Computed values

F6 Mn1 Pd1 (R-3); r2SCAN+U; density 4.55 g/cm³; energy above competing phases -12 meV/atom
K5 O3 Rb1 (I-4m2); HSE06; calculated band gap 1.78 eV
I2 La2 S1 (R-3m); r2SCAN+rVV10; volume 34.0 Å³ per atom
Cl2 Co2 O1 (I-4m2); r2SCAN+rVV10; net moment 0.00 μB per atom
triclinic Mn4Al11; PBE; volume 14.1 Å³ per atom [lab value: volume = 14.45 Å³/atom (diffraction)]
CdAlSbTe (R3m); DD-r2SCANH with spin-orbit coupling; calculated band gap 1.79 eV
Cs2 Ga1 S4 Sc1 (C2); HSE06; calculated band gap 3.92 eV
Cu5 Hg1 S4 (C2); r2SCAN; energy of formation -0.22 eV per atom